| Crystal | Symmetry | System | Functional | Remark | Result | measured |
|---|---|---|---|---|---|---|
| orthorhombic Ti2Rh | Cmcm, #63 | (001) slab, 4.3 Å thin film | r2SCAN+D3(BJ)-ATM | - | calculated band gap 0.0 eV | bulk Ti2Rh (phase not stated): band gap 0 eV (a metal, no gap) |
| monoclinic TiNbSe4 | C2/m, #12 | - | r2SCAN-L | doubtful: it includes the strain energy of another functional's geometry | formation energy -0.8 eV/atom | - |
| trigonal Nb3S4 | P-3m1, #164 | - | r2SCAN+D3(BJ) | - | density of states within about 0.2 eV of the Fermi level 0.308 states/eV per atom | - |
| MoGe2O6 | C2/c | (001) surface, 10.6 Å film | HSE06 | - | ionization energy 6.7 eV | - |
| tetragonal Fe2CoPtNi2 | P4mm, #99 | (110) slab, 5.5 Å thin film | MACE-MPA-0 (machine-learned potential) | - | surface energy 2.2 J/m2 | - |
| cubic Ti2CoCu | Fm-3m, #225 | (110) slab, 8.4 Å thin film | EAM (force field) | - | surface energy 1.6 J/m2 | - |
| tetragonal Zr3Fe2Cu | P4/mmm, #123 | (101) slab, 8.9 Å thin film | PET-OMat-S (machine-learned potential) | - | surface energy 1.9 J/m2 | - |
| orthorhombic antimony sulfobromide | Pnma, #62 | neutral antisite S on the Sb sublattice, cell size N_atoms = 24 | LDA | doubtful: the moment doesn't fit the electron count, so bands are partly filled on this k-mesh | net spin moment of the cell 0.784 μB; largest spin moment on one atom 0.235 μB | - |
| HgVO3 | P-1 | sheet, 1 layer | rVV10 | - | cleavage energy 0.8 J/m2 | - |
| α-lithium antimonide | - | neutral Sb self-interstitial, in-plane strain: +2.4% biaxial, plane: (0001), cell size: 24 atoms, μ_Sb at the Sb-rich limit | SCAN | doubtful: it includes the strain energy of another functional's geometry | formation energy 1.2 eV | - |
| 4H-elemental silver | - | (11-20) slab, 8.6 Å thin film | r2SCAN | - | calculated band gap 0.0 eV | bulk Ag (Fm-3m): band gap 0 eV (a metal, no gap) |
| tetragonal ScRu2P2 | I4/mmm, #139 | (100) slab, 4.0 Å thin film | HSE06 | doubtful: it includes the strain energy of another functional's geometry | surface energy 2.1 J/m2 | - |
| orthorhombic CuCoNiS4 | Imma, #74 | neutral antisite Cu on the Ni sublattice, 28-atom simulation cell, with respect to the elemental phases | PBEsol | - | formation energy 1.2 eV | - |
| tetragonal BSi2P | I-42d, #122 | substitutional Sb on the P site, 1 of 16 replaced | TM | doubtful: it includes the strain energy of another functional's geometry | substitution energy 1.8 eV | - |
| orthorhombic HfPtSi | Pnma, #62 | - | PBEsol | - | volume 16 Å³/atom | volume 15.91 Å³/atom (diffraction) |
| Ca3Cu2Ni2As4 | P-3m1 | La substituting for Ca (next to 6 As and 6 Cu), 1 in 9 | r2SCAN | - | density of states within about 0.4 eV of the Fermi level 0.362 states/eV per atom | - |
| tetragonal LaCu2P2 | P4/nmm, #129 | (100) slab, 6.3 Å thin film | HSE06 | doubtful: it includes the strain energy of another functional's geometry | surface energy 0.9 J/m2 | - |
| Fe4Pt5Ni4 | P-1 | neutral Fe vacancy, 26-atom cell | HISS | doubtful: the cells may be in different spin or electronic states, so their differences needn't come from the stated change | density of states within about 0.4 eV of the Fermi level 0.271 states/eV per atom; spin polarisation near the Fermi level -23.64 %; net spin moment of the cell 34.04 μB; largest spin moment on one atom 3.592 μB | - |
| monoclinic Ir7NiSn2Ge2 | Cm, #8 | - | LDA | doubtful: it includes the strain energy of another functional's geometry | formation energy 0.0 eV/atom | - |
| MnTeMoO6 | - | neutral Mn vacancy in a sheet, 36-atom cell | PBEsol | - | ionization energy 5.9 eV | - |
| rhombohedral germanium monosulfide | R3m, #160 | (11-20) slab, 5.6 Å thin film | HSE06@PBE | - | calculated smallest direct gap 1.239 eV | bulk GeS (Pnma): smallest direct gap 1.6 eV (single crystal, room-temperature absorption) |
| orthorhombic TaVO5 | Pnma, #62 | substitutional Ge on the vanadium site, 1 of 4 replaced | r2SCAN | doubtful: a missing or small moment may come from starting with too little spin, or none | calculated widest gap near the Fermi level 2.758 eV | - |
| triclinic Zr2S3OI4 | P1, #1 | - | r2SCAN+D3(BJ) | - | mean electron effective mass 1.91 m_e | - |
| Ca2SnO4 | Pbam | Sc substituting for Sn, 1 in 4 | PBEsol | - | substitution energy -2.3 eV | - |
| tetragonal LiCuAg2Cl4 | I-42m, #121 | - | r2SCAN0 | - | onset of strong absorption (10 per μm) 5.569 eV; reflectance at 589 nm 7.688 %; refractive index at 589 nm 1.767; extinction coefficient at 589 nm 0.000; refractive index at 193 nm 1.955; extinction coefficient at 193 nm 0.171 | - |
| Mg3Hg2Se5 | I-4m2 | (100) surface, 8.5 Å film | r2SCAN | - | ionization energy 5.8 eV | - |
| anatase titania | - | neutral Ti-site vacancy, O-rich environment, 30 atoms per supercell | PBEsol | - | formation energy 6.3 eV | - |
| cubic RuPdZnGa | F-43m, #216 | (110) slab, 8.5 Å thin film | HSE06 | - | calculated band gap 0.0 eV | - |
| orthorhombic ZrRh8Sb2 | Immm, #71 | (001) slab, 12.1 Å thin film | r2SCAN | - | density of states within about 0.2 eV of the Fermi level 0.999 states/eV per atom | - |
| rhombohedral B5PAs3Sb | R3m, #160 | neutral antisite B on the As sublattice (site 3 of 3), 40-atom simulation cell, with respect to the elemental phases | r2SCAN | doubtful | formation energy 2.5 eV | - |
| monoclinic Hf2TiGeO8 | P2, #3 | neutral antisite Ge on the Hf sublattice (site 2 of 2), cell size N_atoms = 36 | HISS | - | calculated widest gap near the Fermi level 5.514 eV; calculated gap between filled and empty levels 5.514 eV | - |
| AlPSe3 | C2/m | neutral Se vacancy (next to 2 Al and 1 P), 30-atom cell | SCAN+rVV10 | doubtful: the moment doesn't fit the electron count, so bands are partly filled on this k-mesh | net spin moment of the cell 1 μB; largest spin moment on one atom 0.344 μB | - |